DFT results

Q: What does DFT-PBEsol give for TiWO5 [Amm2]?
A: The volume is 12.9 Å³ per atom.

Task: estimate the DFT-r2SCAN result for ordered Cd0.25Zn0.75O [R3m].
Answer: volume 12.8 Å³ per atom

As measured, unstrained NiSi2 (Fm-3m) has a volume of 13.17 Å³/atom (diffraction).
Q: What does DFT-PBE give for NiSi2 [Fm-3m] (under biaxial strain of +2% in the (111) plane)?
A: The volume is 13.8 Å³ per atom.

Q: What does rev-vdW-DF2 give for SnMoTe4 [P2/m]?
A: The volume is 28.7 Å³ per atom.

As measured, unstrained MnTe (P63/mmc) has a volume of 26.62 Å³/atom (diffraction).
Q: What does DFT (LDA) give for alpha-MnTe [P63/mmc] (under biaxial strain of +2.4% in the (0001) plane)?
A: The volume is 18.8 Å³ per atom.

Task: estimate the DFT-PBEsol result for BaCrSb2 [I4/mmm] (-1.6% axial strain in the [001] direction).
Answer: volume 28.6 Å³ per atom

Task: estimate the PET-OMAD-S (machine-learned potential) result for SnSi3O8 [P3] (+1.5% biaxial strain in the (0001) plane).
Answer: volume 18.1 Å³ per atom

Q: What does SevenNet-0 (machine-learned potential) give for MnP-type VAs [Pnma]?
A: The volume is 15.5 Å³ per atom.

Q: What does PET-MAD-S 1.6 (machine-learned potential) give for ordered PbS0.5Se0.5 [Fd-3m]?
A: The volume is 28.1 Å³ per atom.

Task: estimate the PET-OMat-S (machine-learned potential) result for Na2LiClBr2 [P3m1].
Answer: volume 23.8 Å³ per atom

Task: estimate the PET-OMat-S (machine-learned potential) result for MgCd5S3Te3 [Pm] (under biaxial strain of +1.2% in the (001) plane).
Answer: volume 30.7 Å³ per atom

Task: estimate the DFT-PBE result for MgZn3O4 [P3m1].
Answer: volume 12.3 Å³ per atom

Measurements on MgCl2 (P-3m1) find a volume of 22.68 Å³/atom (diffraction).
Q: What does PBEsol+D3(BJ)-ATM give for MgCl2 [P42/mnm]?
A: The volume is 21.0 Å³ per atom.

Task: estimate the DFT-PBEsol result for Zr2CSi [R-3m].
Answer: volume 15.8 Å³ per atom

Q: What does PET-OMat-S (machine-learned potential) give for ordered Hf0.25Ti0.75GeSi [C2]?
A: The volume is 15.7 Å³ per atom.

Q: What does DFT-r2SCAN give for TaMoCSi [R3m]?
A: The volume is 13.6 Å³ per atom.

As measured, KNbO3 (P4mm) has a volume of 12.98 Å³/atom (diffraction).
Q: What does DFT-PBEsol give for rhombohedral KNbO3 [R3m]?
A: The volume is 12.8 Å³ per atom.

Q: What does DFT-PBEsol give for Li6S2HI [C2] (-1.5% biaxial strain in the (001) plane)?
A: The volume is 17.8 Å³ per atom.

Task: estimate the SevenNet-l3i5 (machine-learned potential) result for RbAgCl2 [P-3m1].
Answer: volume 28.9 Å³ per atom

Task: estimate the rev-vdW-DF2 result for GaB5N3P3 [P3m1].
Answer: volume 9.9 Å³ per atom

Q: What does GFN1-xTB (tight binding) give for AgCuI2 [R-3m]?
A: The volume is 26.5 Å³ per atom.

When NaGaSi2O6 (C2/c) is measured, the volume is 10.44 Å³/atom (diffraction).
Task: estimate the PET-OMAD-S (machine-learned potential) result for NaGaSi2O6 clinopyroxene.
Answer: volume 10.6 Å³ per atom

Experimentally, Cu (Fm-3m) has a volume of 11.60 Å³/atom (diffraction).
Q: What does MACE-MPA-0 (machine-learned potential) give for hcp Cu [P63/mmc]?
A: The volume is 12.0 Å³ per atom.

Experiment gives unstrained CdCl2 (R-3m) a volume of 24.94 Å³/atom (diffraction).
Task: estimate the rev-vdW-DF2 result for CdCl2 [R-3m] (under biaxial strain of +1.5% in the (0001) plane).
Answer: volume 25.3 Å³ per atom